Fe6NiGe (C2/m, monoclinic) by DFT (r2SCAN) -> elastic stiffness constant C44 55.7 GPa, elastic stiffness constant C55 43.3 GPa, elastic stiffness constant C66 82.4 GPa, elastic stiffness constant C15 49.1 GPa, elastic stiffness constant C25 -41.0 GPa, elastic stiffness constant C35 -11.8 GPa
C6H8AgBrN2 (P2_1/c, monoclinic) by r2SCAN+rVV10 -> elastic stiffness constant C44 5.1 GPa, elastic stiffness constant C55 11.6 GPa, elastic stiffness constant C66 5.0 GPa, elastic stiffness constant C15 -2.5 GPa, elastic stiffness constant C25 -5.5 GPa, elastic stiffness constant C35 -3.6 GPa
Na3BO3 (P21/c) by DFT (r2SCAN) -> elastic stiffness constant C46 0.8 GPa
BaInGa2Sn (Imm2, orthorhombic) by DFT (r2SCAN) -> elastic stiffness constant C44 26.6 GPa, elastic stiffness constant C55 33.5 GPa, elastic stiffness constant C66 23.4 GPa
ScCuSi (Pnma, orthorhombic) by DFT (r2SCAN) -> elastic stiffness constant C11 215 GPa, elastic stiffness constant C12 62.8 GPa, elastic stiffness constant C13 57.8 GPa, elastic stiffness constant C22 202 GPa, elastic stiffness constant C23 121 GPa, elastic stiffness constant C33 193 GPa
Ca3InN3 (Cmcm) by DFT (r2SCAN) -> elastic stiffness constant C11 157 GPa, elastic stiffness constant C12 47.4 GPa, elastic stiffness constant C13 55.0 GPa, elastic stiffness constant C22 120 GPa, elastic stiffness constant C23 38.2 GPa, elastic stiffness constant C33 157 GPa
Sr2PdGe2 (C2/m, monoclinic) by DFT (r2SCAN) -> elastic stiffness constant C44 33.7 GPa, elastic stiffness constant C55 27.5 GPa, elastic stiffness constant C66 24.7 GPa, elastic stiffness constant C15 -6.2 GPa, elastic stiffness constant C25 -6.9 GPa, elastic stiffness constant C35 -11.5 GPa
TaPd2Pt4 (C2/m) by DFT (r2SCAN) -> elastic stiffness constant C46 5.5 GPa
Ba6AgIn (I4/mmm, tetragonal) by DFT (r2SCAN) -> elastic stiffness constant C11 24.6 GPa, elastic stiffness constant C12 8.9 GPa, elastic stiffness constant C13 6.8 GPa, elastic stiffness constant C33 24.4 GPa, elastic stiffness constant C44 7.8 GPa, elastic stiffness constant C66 9.6 GPa
Sc4SiTe2S (P2/m) by DFT (r2SCAN) -> elastic stiffness constant C44 62.2 GPa, elastic stiffness constant C55 60.8 GPa, elastic stiffness constant C66 52.6 GPa, elastic stiffness constant C15 -15.7 GPa, elastic stiffness constant C25 16.3 GPa, elastic stiffness constant C35 0.3 GPa
Ca3MgSi2O8 (P2_1/c, monoclinic) by DFT (r2SCAN) -> elastic stiffness constant C44 65.3 GPa, elastic stiffness constant C55 44.1 GPa, elastic stiffness constant C66 76.9 GPa, elastic stiffness constant C15 -2.9 GPa, elastic stiffness constant C25 17.7 GPa, elastic stiffness constant C35 10.3 GPa
C40 TaSi2 (P6_422, hexagonal) by DFT (r2SCAN) -> elastic stiffness constant C11 383 GPa, elastic stiffness constant C12 75.9 GPa, elastic stiffness constant C13 92.3 GPa, elastic stiffness constant C33 493 GPa, elastic stiffness constant C44 149 GPa [lab value: C11 = 375.3 GPa (resonant ultrasound spectroscopy), C12 = 78.4 GPa (resonant ultrasound spectroscopy), C13 = 90.1 GPa (resonant ultrasound spectroscopy), C33 = 467.7 GPa (resonant ultrasound spectroscopy), C44 = 143.7 GPa (resonant ultrasound spectroscopy)]